compound; space group; case; functional; remark; result; measured
tetragonal TaTe4(110) surface; P4/mcc; 18.4 Å thick layer; DFT-PBEsol; -; E_vac − EF 3.93 eV; -
Ga5As4Sb; R3m; (11-20) surface, 8.3 Å film; DFT-PBE; -; electron affinity (EA) 3.91 eV; -
CdI2-type SnSe2; -; nanosheet, 3-layer; HSEsol; -; electron affinity (EA) 5.27 eV; SnSe2 (P-3m1): electron affinity 5.18 eV (n-type)
monoclinic ordered InSe0.75S0.25; C2/m; -; r2SCAN+D3(BJ); -; calculated smallest valence-to-conduction band gap at the same k-point 0.974 eV; -
trigonal ScGe2SbTe5; P3m1; neutral Te vacancy defect (VTe) (next to 6 Ge), 36-atom cell, chemical potentials of the pure elements; PET-OMat-S (machine-learned potential); doubtful: it includes the strain energy of another functional's geometry; formation enthalpy 2.32 eV; -
orthorhombic TaW(010) surface; Cmmm; 9.3 Å thick layer; DFT-r2SCAN; -; density of electronic states g(E) within roughly 0.2 eV on either side of the Fermi level 0.739 states/eV per atom; -
orthorhombic MoO3; -; -; vdW-DF2; -; V/N 13.8 Å³ per atom; volume 12.69 Å³/atom (diffraction)
rhombohedral InGaAsSb(11-20) surface; R3m; 8.8 Å thick layer; PBEsol+D3(BJ); -; electron affinity (EA) 4.04 eV; -